First-principles data

PBEsol gives Ga4AlAs2N3 (P1) a formation energy of -0.40 eV per atom.
r2SCAN predicts that Ca3GaZn2 (P4/mmm, #123) has an average DOS within approximately ±0.2 eV of the Fermi level of 0.485 states/eV per atom.
r2SCAN0 predicts that h-MgO (P63/mmc, #194) (under an applied pressure of 8 GPa) has a computed minimum direct band gap of 6.497 eV. In the lab, MgO (Fm-3m) at ambient pressure shows a band gap of 7.77 eV (reflectance).
SevenNet-0 (machine-learned potential) predicts that F6NaOs (R-3, #148) has a formation energy of -2.01 eV per atom.
r2SCAN predicts that Al4As3P (R3m, #160) ((0001) in-plane biaxial strain of +2%, no out-of-plane cell relaxation) has an avg. NN distance r_NN of 2.449 Å, a shortest As–neighbor distance in the first coordination shell of 2.473 Å and a maximum first-shell bond length around arsenic of 2.482 Å.
HISS gives GaMnSn (I4mm, #107) ((001)-plane biaxial strain: +1%) a computed E_g of 0.00 eV.
LDA gives CuIrNi2 (P4/mmm, #123) an average DOS within approximately ±0.4 eV of the Fermi level of 1.250 states/eV per atom.
evGW0@r2SCAN gives AuLaO2S (P21, #4) ((001)-plane biaxial strain: -2.4%) a computed E_g of 3.06 eV.
rVV10 gives SnWSe2Te2 (P3m1) an average DOS within approximately ±0.2 eV of the Fermi level of 0.338 states/eV per atom.
PET-OMat-S (machine-learned potential) gives Sc3Ti3W2Zn4 (I4/mmm, #139) a Debye temperature (elastic) of 285.0 K.
HSE06+D3(BJ) gives VWSe3Te (P3m1) a computed E_g of 0.28 eV.
PET-OMAD-S (machine-learned potential) gives Al3InN6Sc2 (P-3m1, #164) ((0001)-plane biaxial strain: -0.8%) an atomic volume of 9.8 Å³/atom.